DFT results

1. YSc2GaC (P4/mmm): SevenNet-l3i5 (machine-learned potential) E_f -0.6 eV per atom
2. CNNb2Zr2 (P3m1, #156): PET-MAD-S 1.6 (machine-learned potential) (remark: without LO-TO splitting) highest Γ-point phonon frequency 567 cm^-1
3. NbP (Pnma, #62), in the WP lattice: PET-OMAD-S (machine-learned potential) lowest zone-center optical phonon frequency (negative if imaginary) 166.9 cm^-1
4. O4VY (I4_1/amd, #141), under uniaxial strain of +1.5% in the [001] direction, other dimensions fixed: PET-OMAD-S (machine-learned potential) total energy per atom referenced to zero strain 2.715 meV per atom, stress along the uniaxial loading direction (positive for tension) 4.298 GPa
5. Al3As2GaP2 (Amm2, #38), pressurized to 4 GPa: r2SCAN V/N 21 Å3/atom
6. K2MgSe4Zn2 (C2/m, #12): PBEsol K0 31 GPa
7. InNi2Pd (P4/mmm, #123): HSE12s (remark: doubtful) K0 102 GPa
8. CNSi2Zr4 (P-3m1, #164), -2.25% biaxial strain in (0001), no Poisson relaxation: MACE-MPA-0 (machine-learned potential) (remark: without LO-TO splitting) highest Γ-point phonon frequency 479 cm^-1
9. BaN2Se2Sr4 (C2/m, #12): HSE06 lowest zone-center optical phonon frequency (negative if imaginary) 24.70 cm^-1
10. HfTi2C3 (P3m1): r2SCAN V/N 14 Å3/atom
11. Au2BrCs3 (Immm, #71), pressurized to 4 GPa: PBEsol V/N 34 Å3/atom
12. As2Ca2CsRb (P4mm, #99): MS0 V/N 37 Å3/atom
13. CoCs2RhS4 (Imm2, #44): BEEF-vdW (remark: doubtful: it includes the strain energy of another functional's geometry) E_f -0.7 eV per atom
14. GePt2SiTi2 (R3m, #160): PBEsol lowest zone-center optical phonon frequency (negative if imaginary) 89.83 cm^-1, orientation-averaged phonon thermal conductivity at 300 K 23.97 W/mK, lattice thermal conductivity κ⊥ (normal to c) at 300 K 24.16 W/mK, c-axis lattice thermal conductivity at 300 K 23.58 W/mK, lattice thermal conductivity (κxx + κyy + κzz)/3 at 300 K with one isotope per element 24.53 W/mK
15. C4MgN4S4Zn (I-4, #82): HSE06 theoretical Eg 5.3 eV
16. Ga3Ge2IrMg3 (P-62m, #189): MACE-MPA-0 (machine-learned potential) K0 69 GPa
17. Ir4Pt2NiRhAl4 (I4mm): r2SCAN E_f -0.6 eV per atom
18. AgInRh2 (P4/mmm, #123): r2SCAN lowest zone-center optical phonon frequency (negative if imaginary) 137.2 cm^-1
19. NiS2 (Pnnm, #58), in the NiSe2 lattice: r2SCAN ⟨dNN⟩ 2.240 Å, mean distance between the sulfur site and the 4 closest atoms 2.410 Å
20. PtW (P-1, #2): PET-OMat-S (machine-learned potential) V/N 16 Å3/atom
21. AlSb3Zr2 (P-4m2, #115): PET-MAD-S 1.6 (machine-learned potential) modulus of rigidity (Hill average) 51.15 GPa, isotropic Young's modulus in the Voigt–Reuss–Hill (VRH) scheme 127.7 GPa, elastic constant C11 134.5 GPa, elastic constant C12 63.20 GPa, elastic constant C13 51.02 GPa, elastic constant C33 162.7 GPa
22. Cd3S2Se2Sn (R3m, #160): HISS (remark: doubtful) theoretical Eg 0.5 eV
23. wurtzite GaN (P6_3mc, #186), +2% equibiaxial strain in (10-10): PET-MAD-S 1.6 (machine-learned potential) V/N 12 Å3/atom; vs observed: unstrained GaN (P63mc): volume = 11.52 Å³/atom (diffraction)
24. OTi6 (P-31m, #162), under uniaxial strain of +1% in the [11-20] direction: GFN1-xTB (tight binding) total energy per atom referenced to zero strain 0.968 meV per atom, stress along the uniaxial loading direction (positive for tension) 1.559 GPa
25. Ca2F6Sr (P-31m, #162), +0.8% equibiaxial strain in (0001): r2SCAN lowest zone-center optical phonon frequency (negative if imaginary) 58.21 cm^-1
26. W2B3 (Imm2): PBEsol θD^el 644.6 K
27. Al9MoNb2 (Fmmm, #69): HSE06 E_f -0.4 eV per atom
28. BrCs2Hg (Cmcm, #63): PET-MAD-S 1.6 (machine-learned potential) E_f -1.2 eV per atom
29. NaLiAu2F8 (C2/m), +1.2% biaxial strain in the (001) plane: HSE06 (remark: without LO-TO splitting) highest Γ-point phonon frequency 616 cm^-1
30. Ge3S2SeTe3 (R3, #146), in the Hf3S2SeTe3 lattice: r2SCAN+rVV10 (remark: without LO-TO splitting) highest Γ-point phonon frequency 262 cm^-1
31. Al2Co3Si (P4/mmm, #123): HSE06 density of electronic states g(E) within roughly 0.2 eV on either side of the Fermi level 0.236 states/eV per atom, spin polarization near the Fermi level 18.63 %, highest spin moment of any atom 0.851 Bohr magnetons
32. GaMn2Ti (Fm-3m, #225), -2.4% equibiaxial strain in (001): MACE-MPA-0 (machine-learned potential) lowest zone-center optical phonon frequency (negative if imaginary) 190.5 cm^-1